Task: estimate the r2SCAN result for orthorhombic GeS (Pnma) (on the r2SCAN+rVV10 structure).
Answer: ion-clamped dielectric constant 10.6
In experiments on GeS (Pnma), the electronic permittivity is 14.8 (along c).

Task: estimate the revPBE+D3 result for ferroelectric lithium niobate (R3c).
Answer: ion-clamped dielectric constant 5.30
When LiNbO3 (R3c) is measured, the electronic permittivity is 4.5 (single crystal, at 1060 nm, square of refractive index at 1.06 um).

Task: estimate the PBE result for corundum-type Mg4Ta2O9 (P-3c1).
Answer: ion-clamped dielectric constant 3.82

Task: estimate the r2SCAN+rVV10 result for silver iodide (F-43m).
Answer: ion-clamped dielectric constant 4.73
In the lab, AgI (F-43m) shows an electronic permittivity of 4.9 (zincblende).

Q: What does B3LYP give for Ca2ZnSi2O7 (P-421m)?
A: The ion-clamped dielectric constant is 2.74.

Task: estimate the PBE result for rutile zinc fluoride (P4_2/mnm).
Answer: ion-clamped dielectric constant 2.57

Q: What does PBE+D3 give for chalcostibite copper antimony disulfide?
A: The ion-clamped dielectric constant is 14.9.

Task: estimate the BLYP result for BaLa2ZnO5 (I4/mcm).
Answer: ion-clamped dielectric constant 4.62

Q: What does HSE06+D3 give for Ba2YTaO6 (Fm-3m)?
A: The ion-clamped dielectric constant is 4.07.

Task: estimate the r2SCAN+D3 result for wurtzite ZnO (P63mc).
Answer: ion-clamped dielectric constant 4.35
As measured, it has an electronic permittivity of 3.7 (optical frequencies).

Q: What does r2SCANh give for chalcopyrite zinc silicon phosphide (I-42d)?
A: The ion-clamped dielectric constant is 8.93.
When it is measured, the electronic permittivity is 9.26 (in the basal plane, 300 K, infrared reflectivity).

Task: estimate the PBE0 result for aluminum nitride.
Answer: ion-clamped dielectric constant 4.13
When it is measured, the electronic permittivity is 4.6.